DFT results

Mg2ZnO3 (C2/m, No. 12) / SevenNet-l3i5 (machine-learned potential) / formation energy -2.24 eV per atom
CoNiB (Fmmm, No. 69) / SevenNet-0 (machine-learned potential) / min. optical phonon freq. at Γ (imag. as negative) -195.1 cm-1
Ti2CN(11-20) surface (R-3m, No. 166), 9.0 Å thick / DFT (r2SCAN) / density of states within about 0.2 eV of the Fermi energy 0.456 states/eV per atom
α-Si3N4, gallium-on-silicon substitution (Ga(Si)) (site 1 of 2), site fraction 1/12 / PBE+D3(BJ) (remark: doubtful) / net μ_spin per cell 0.489 Bohr magnetons / largest local magnetic moment (spin contribution) 0.054 Bohr magnetons
Ti3SeS2 (Cm, No. 8) / PET-MAD-S 1.6 (machine-learned potential) / Hill shear modulus 76.27 GPa / modulus of elasticity (Hill average) 188.5 GPa
ordered MgS0.5Se0.5(11-20) surface (R3m, No. 160), 8.3 Å thick / DFT-PBE / VBM depth below vacuum 6.25 eV
ZrTe5 (Cmcm, No. 63), tungsten-on-zirconium substitution (W(Zr)), site fraction 1/6 / PET-OMat-S (machine-learned potential) (remark: doubtful: it includes the strain energy of another functional's geometry) / substitution energy 3.70 eV
Mg6S5Se (P3m1, No. 156), antimony-on-selenium substitution (Sb(Se)), site fraction 1/4 / PET-OMat-S (machine-learned potential) / substitution energy 3.38 eV
AuSn4, film, in (001) orientation,, approximately 10 Å thick, with Ga on the outermost Sn sites / DFT-PBE / mean NN distance 2.711 Å / thickness d from the bottommost to the topmost atom 7.766 Å / distance from a substituted site to the nearest host atom in the film 2.579 Å
PbRuO3 (I4/mcm, No. 140) / SevenNet-0 (machine-learned potential) / formation energy -0.98 eV per atom
NbWMoSi6(1 0 0) surface (Fmm2, No. 42), 6.8 Å thick / DFT-PBEsol / mean NN distance 2.558 Å / distance between the top and bottom atomic planes of the slab 4.662 Å / smallest interatomic separation 2.503 Å
Zr3CN2 (I4/mmm, No. 139) / PET-OMat-S (machine-learned potential) / Hill shear modulus 149.7 GPa / modulus of elasticity (Hill average) 369.8 GPa / elastic stiffness coefficient c11 427.5 GPa / elastic stiffness coefficient c12 163.0 GPa / elastic stiffness coefficient c13 111.3 GPa / elastic stiffness coefficient c33 466.2 GPa
tetragonal HfO2(1 0 0) surface, 3.6 Å thick / DFT (r2SCAN) / E_vac − E_CBM 2.14 eV; vs measured: HfO2 (phase not stated): electron affinity = 2.7 eV
ordered Sb2Se0.5Te2.5(0 1 0) surface (Cm, No. 8), 6.3 Å thick / DFT (r2SCAN) (remark: doubtful: it includes the strain energy of another functional's geometry) / surface energy γ 0.33 J/m2
Mg2Cu3Ag (R-3m, No. 166), neutral copper-on-silver antisite defect (Cu(Ag)), periodic cell with 24 atoms / DFT (LDA) / average outward displacement of the defect's nearest neighbors -0.081 Å / maximum atomic displacement in the host lattice 0.093 Å
HfSiC2 (R3m, No. 160), indium-on-silicon substitution (In(Si)), 14.3% In doping / LAK (remark: doubtful: the k-points may have missed a band edge, or a crossing of bands) / calculated maximum gap around the Fermi energy 1.823 eV
Al6PAs4Sb (P3m1, No. 156), neutral phosphorus-on-antimony antisite defect (P(Sb)), periodic cell with 48 atoms / DFT-PBEsol / calculated maximum gap around the Fermi energy 0.745 eV / calculated ε(lowest unoccupied) − ε(highest occupied) 0.745 eV
LiSrSbS3 (P21/c), (001) surface, 12.1 Å film / HSE06@PBE / VBM depth below vacuum 5.47 eV
Ge7S2SeTe4 (Cm, No. 8), neutral missing tellurium atom (V(Te)) (site 4 of 4), periodic cell with 42 atoms / PBE0@PBE / calculated maximum gap around the Fermi energy 1.141 eV / calculated ε(lowest unoccupied) − ε(highest occupied) 1.141 eV
anti-CdCl2-type Cs2O (R-3m), (11-20) surface, 10.3 Å film / SCAN / calculated lowest direct band-gap energy E_dir 1.117 eV; vs measured: bulk Cs2O (R-3m): smallest direct gap = 2.2 eV (powder, 4.2 K, optical absorption)
CoPd(10-10) surface (R-3m, No. 166), 6.1 Å thick / DFT-PBEsol / density of states within about 0.2 eV of the Fermi energy 1.230 states/eV per atom / spin polarization near EF -75.53 % / largest local magnetic moment (spin contribution) 1.944 Bohr magnetons
InCl(0 0 1) surface (Cmcm, No. 63), 15.8 Å thick / DFT-PBEsol / calculated electronic band gap 1.53 eV
NaYO2(11-20) surface (R-3m, No. 166), 6.8 Å thick / DFT-PBE / surface energy γ 1.31 J/m2
ordered W0.5Mo0.5Al5 (P312, No. 149), neutral missing aluminum atom (V(Al)) (site 3 of 5), periodic cell with 36 atoms / DFT-PBEsol / average outward displacement of the defect's nearest neighbors -0.024 Å / maximum atomic displacement in the host lattice 0.137 Å
TaC (P6_3mc, No. 186), neutral missing tantalum atom (V(Ta)) (site 1 of 2), C-rich case, periodic cell with 32 atoms / PET-MAD-S 1.6 (machine-learned potential) / defect formation enthalpy ΔHf 3.59 eV
Ta3Al5 (P4/mmm, No. 123) / DFT (r2SCAN) / lattice parameter a 3.957 Å / unit-cell parameter c 8.245 Å
RuIr (P-6m2, No. 187) / DFT-PBEsol / lattice parameter a 2.709 Å / unit-cell parameter c 4.310 Å / density ρ 17.78 g cm⁻³ / mean NN distance 2.663 Å / smallest interatomic separation 2.663 Å
FeCoNi2B2 (Fmm2) / DFT-PBEsol / density of states within about 0.2 eV of the Fermi energy 0.955 states/eV per atom / spin polarization near EF -35.46 % / largest local magnetic moment (spin contribution) 1.764 Bohr magnetons
β-SbO2 (C2/c), (001) surface, 9.1 Å film / rSCAN (remark: doubtful: it includes the strain energy of another functional's geometry) / surface energy γ 1.79 J/m2
LuRuS2(11-20) surface (R-3m, No. 166), 7.7 Å thick / PET-OMat-S (machine-learned potential) / surface energy γ 0.64 J/m2
Ga5AlAs6 (P3m1), neutral Ga-on-As antisite (site 2 of 6), 36-atom cell / DFT-PBE / average outward displacement of the defect's nearest neighbors 0.004 Å / maximum atomic displacement in the host lattice 0.092 Å
Re2C (P6_3/mmc, No. 194), neutral missing carbon atom (V(C)), C-rich case, periodic cell with 24 atoms / DFT (r2SCAN) / defect formation enthalpy ΔHf 1.87 eV